Simulation summary

* wurtzite CdS [P63mc], (11-20) surface, 4.2 Å film: GGA-PBE mean nearest-neighbor separation 2.483 Å, film thickness measured between the outermost atomic centers 2.422 Å, smallest interatomic separation 2.483 Å
* Fe7Co4Ni3 [P4/mmm], Zn_Fe defect (site 3 of 4), 7.14% Zn: GGA-PBEsol electronic density of states near the Fermi level (within about 0.4 eV) 0.984 states/eV per atom, near-EF spin polarization -65.91 %, net μ_spin per cell 52.52 μ_B, largest single-site spin moment (m_max) 2.748 μ_B
* zinc-blende SiGe, (110) surface, 6.0 Å film, hydrogen-capped: HSE06 theoretical band-gap energy 2.3 eV; vs lab value: Si0.5Ge0.5 (alloy, amorphous): optical gap = 1.45 eV (film, hydrogenated a-Si,Ge:H, about 50 at.% Ge, glow discharge, Tauc plot)
* ScNbSi2 [Pmn21], (010) surface, 13.9 Å film: LDA electron affinity χ 2.5 eV
* Hf2GeSiO8 [I-4], Va_Hf^{×} defect (site 2 of 2), 24-atom cell: LDA theoretical largest spacing between adjacent energy levels near the Fermi level 4.574 eV, theoretical gap between the highest occupied and lowest unoccupied levels 0.000 eV
* L12 Ni3Fe [Pm-3m]: LDA electronic density of states near the Fermi level (within about 0.2 eV) 0.798 states/eV per atom, mean carrier speed at the Fermi energy 2.989 10⁵ m/s, near-EF spin polarization -59.75 %, largest single-site spin moment (m_max) 2.737 μ_B; vs lab value: ordered moment = 2.97 μB (Cu3Au type (L1_2), for Fe, 298 K, neutron diffraction and magnetization)
* TlGaSeTe [R3m], sheet, 3 layers: SCAN (remark: doubtful) work function φ 3.9 eV
* PtTe2, (10-10) film, about 14 Å thick, with S for the outermost Te: GGA-PBEsol mean nearest-neighbor separation 2.583 Å, thickness t measured between outermost atomic centres 11.73 Å, nearest-neighbor distance between a substituted site and the rest of the film 2.434 Å
* HfSSe [P3m1], sheet, 2 layers: r²SCAN effective mass of electrons 0.40 m0
* CaC2 [I4/mmm], neutral C vacancy, 48-atom cell, Ca-rich: PET-OMat-S+D3(BJ) (machine-learned potential) E_form 3.0 eV
* ZnGeN2 [P3m1], (11-20) surface, 8.0 Å film: GGA-PBE mean nearest-neighbor separation 1.876 Å, film thickness measured between the outermost atomic centers 6.850 Å, smallest interatomic separation 1.768 Å
* ReRu3 [P63/mmc]: r2SCAN+rVV10 electronic density of states near the Fermi level (within about 0.4 eV) 0.674 states/eV per atom
* K2ZrO3 [Pnma]: GGA-PBEsol E_f -2.5 eV per atom
* ZrGe2Si3N8 [Pm]: GGA-PBEsol effective mass of electrons 0.47 m0
* BaSrPb2O6 [Imm2]: GGA-PBEsol cell volume per atom 15 Å3/atom
* BaSrSi12 [Amm2]: LAK (remark: doubtful: it includes the strain energy of another functional's geometry) E_f 0.1 eV per atom
* SbGaSe2Te [R3m], sheet, 1 layer: PBE+D3(BJ) mean nearest-neighbor separation 2.760 Å, thickness t measured between outermost atomic centres 6.615 Å, length of lattice vector a 3.924 Å
* SnPb3Se4 [Pm-3m], Cl_Se defect (next to 6 Pb), 6.25% Cl: LDA theoretical gap between the highest occupied and lowest unoccupied levels 0.000 eV
* MoN [P63/mmc], Mn_Mo defect (site 1 of 2), under -0.8% of biaxial strain in the (0001) plane, 1 in 16: GGA-PBEsol substitutional energy 0.7 eV
* Sn2Si4C3Ge3 [P3m1], neutral Sn-on-Ge antisite (site 2 of 3), 36-atom cell, from the pure elements: GGA-PBE (remark: doubtful: it includes the strain energy of another functional's geometry) E_form 1.3 eV
* TaW2N3 [P-6m2]: GGA-PBE C33 693.8 GPa, C44 124.8 GPa
* rhombohedral Bi, (11-20) surface, 6.9 Å film: PBEsol+D3(BJ) (remark: doubtful: it includes the strain energy of another functional's geometry) surface energy per unit area 0.7 J/m2; vs lab value: Bi (phase not stated): mean surface energy = 0.55 J/m² (523 K)
* γ-Ge3N4 [Fd-3m]: PET-OMAD-S (machine-learned potential) cell volume per atom 10 Å3/atom
* Nb2CN [P-6m2]: r2SCAN+D3(BJ)-ATM electronic density of states near the Fermi level (within about 0.4 eV) 0.474 states/eV per atom
* Nb3B2 [P4/mbm]: GGA-PBE length of lattice vector a 6.212 Å, lattice constant c 3.297 Å; vs lab value: a = 6.185, c = 3.281 Å (U3Si2 type)
* beta-Si3N4 [P63/m]: SevenNet-0+D3(BJ) (machine-learned potential) E_f -1.3 eV per atom; vs lab value: formation enthalpy = -828 kJ/mol (powder, 298.15 K, fluorine combustion calorimetry)
* CoNiB [Fmmm]: SevenNet-l3i5 (machine-learned potential) cell volume per atom 9 Å3/atom
* Si2CGe [Cm], Si_C^{×} defect (site 3 of 3), 36-atom cell: GFN1-xTB (tight binding) electronic density of states near the Fermi level (within about 0.4 eV) 0.097 states/eV per atom
* RbFeS2 [C2/c], (001) surface, 4.8 Å film: GGA-PBEsol ionization potential 4.5 eV
* PdSeS [P212121], (100) surface, 8.4 Å film: HSE06 (remark: doubtful: the step to a band edge, which was taken from another method's bands, may not hold here) theoretical band-gap energy 0.2 eV; vs lab value: bulk PdSeS (alloy, Pbca): band gap = 0.65 eV
* MgAl5, (010) film, about 7 Å thick ({110} on the underlying cubic axes): GGA-PBEsol theoretical band-gap energy 0.0 eV
* SnPb3O4 [I4mm], sheet, 1 layer: HSE06@PBE theoretical Eg (direct) 3.263 eV